Computed values

InP (P42/mnm)
functional: r2SCAN+D3(BJ)-ATM
mean atomic volume: 27 Å3/atom
measured: InP (F-43m): volume = 25.03 Å³/atom (diffraction)

NbRuIrCo (Pmmm), 4.5 GPa
functional: r2SCAN
longest Ru–X distance (X = first-shell neighbor): 2.690 Å
volumetric change: -1.479 %

Co2PtNiAlSi (I212121)
functional: HSE06
mean atomic volume: 13 Å3/atom

tetragonal scheelite BiVO4
functional: MS1
mean atomic volume: 13 Å3/atom
measured: BiVO4 (Pbcn): volume = 13.44 Å³/atom (diffraction)

MgNi2Al (P4/mmm), with the lattice vectors of MgPt2Al
functional: HSE06
computed E_g: 0.0 eV

BeZnS2 (Pmn21)
functional: r2SCAN
frequency of the lowest Γ-point optical mode (negative values denote imaginary frequencies): 89.42 cm^-1

BeHg3Te3S (R3m)
functional: SOGGA
mean atomic volume: 28 Å3/atom

Ba2ZnO2ClBr (I4mm)
functional: r2SCAN
frequency of the lowest Γ-point optical mode (negative values denote imaginary frequencies): 67.17 cm^-1
direction-averaged optical dielectric constant: 3.801
directionally averaged long-wavelength refractive index: 1.950
extraordinary minus ordinary refractive index: -0.036

ZrNi2P2 (I4/mmm), (100) biaxial strain, ε = -0.5%
functional: r2SCAN
c lattice constant: 9.411 Å
ρ: 7.012 g cm⁻³
⟨d_NN⟩: 2.341 Å
shortest Ni nearest-neighbour distance: 2.216 Å
longest Ni–X distance (X = first-shell neighbor): 2.226 Å
strain perpendicular to the (100) plane: 0.383 %

Cs2NaCdF6 (Fm-3m), +1.2% biaxial strain in the (001) plane
functional: HSE06
mean atomic volume: 18 Å3/atom

Nb3MoCo2 (Fmm2)
functional: PET-OMat-S (machine-learned potential)
mean atomic volume: 15 Å3/atom

Ga4NAs2Sb (I-4)
functional: HSE06
computed lowest direct bandgap: 0.396 eV
hole effective mass (harmonic mean over directions): 0.132 m0

MnCo2FeN (P4/mmm)
functional: PET-OMat-S (machine-learned potential)
frequency of the lowest Γ-point optical mode (negative values denote imaginary frequencies): 115.5 cm^-1

ordered Mg0.25Hg0.5Zn0.25S (R3m)
functional: PET-OMAD-S (machine-learned potential)
elastic stiffness constant C44: 15.92 GPa
ν_VRH: 0.364
longitudinal wave speed c_L in a polycrystal: 3.897 km/s
speed of sound (shear waves, polycrystal): 1.802 km/s
θ_D^el: 212.6 K

CsRb2KH4 (P4/mmm), -1.5% biaxial strain in the (001) plane
functional: r2SCAN
total energy per atom referenced to zero strain: 1.234 meV/atom
mean biaxial stress (tension positive): -0.494 GPa

MgZn2S2Te (P3m1)
functional: r2SCAN
remark: without LO-TO splitting
maximum zone-center phonon frequency (no LO-TO splitting): 344 cm^-1

Sr2AlSbO6 (I4/m)
functional: PET-MAD-S 1.6 (machine-learned potential)
remark: without LO-TO splitting
maximum zone-center phonon frequency (no LO-TO splitting): 818 cm^-1

Mg6S3OSe2 (P1)
functional: HSE06
mean atomic volume: 21 Å3/atom

SrPb2Br5Cl (Cm)
functional: B1WC
computed E_g: 4.4 eV

zinc-blende ZnSe (F-43m), (110) biaxial strain, ε = -2%
functional: TM
mean atomic volume: 22 Å3/atom
measured: unstrained ZnSe (F-43m): volume = 22.76 Å³/atom (diffraction)

In2GeTe (I-42d), (001) biaxial strain, ε = -1.6%
functional: PET-MAD-S 1.6 (machine-learned potential)
frequency of the lowest Γ-point optical mode (negative values denote imaginary frequencies): 37.71 cm^-1

CdGeP2 (P-4m2), on the lattice of ZnGeP2
functional: TASK
computed lowest direct bandgap: 0.692 eV
measured: unstrained CdGeP2 (I-42d): band gap = 1.8 eV

Na2LiAg3C6 (R32)
functional: HSE06
mean atomic volume: 20 Å3/atom

Cl (P21/c), 3 GPa
functional: G0W0+BSE
electron–hole binding energy of the lowest direct excitonic state: 1.233 eV
index of refraction n at a wavelength of 589 nm accounting for electron-hole attraction: 2.247

rock-salt MgSe (Fm-3m), -2% biaxial strain in the (001) plane
functional: QSGW
computed E_g: 3.5 eV
measured: unstrained MgSe (zincblende, F-43m): band gap = 4.0 eV

Sc3PtNi2 (P4/mmm)
functional: MACE-MPA-0 (machine-learned potential)
mean atomic volume: 17 Å3/atom

Ni3Si (P63/mmc)
functional: GFN1-xTB (tight binding)
mean atomic volume: 13 Å3/atom

CaY2S3O (Cm)
functional: PBEsol
frequency of the lowest Γ-point optical mode (negative values denote imaginary frequencies): 96.26 cm^-1
direction-averaged optical dielectric constant: 5.369
directionally averaged long-wavelength refractive index: 2.317

alpha-KrF2, 2 GPa
functional: HISS
computed E_g: 6.2 eV

TiSi3C4 (P-4m2)
functional: PBEsol
remark: doubtful
average electron effective mass: 0.37 m0

Sr2SiF8 (C2/m), under uniaxial strain of +1% in the [001] direction
functional: HSE06
computed lowest direct bandgap: 8.870 eV
total energy per atom referenced to zero strain: 0.482 meV/atom
stress along the uniaxial loading direction (positive for tension): 1.058 GPa

LaSeS (Cm)
functional: r2SCAN
remark: doubtful
hole effective mass (harmonic mean over directions): 0.610 m0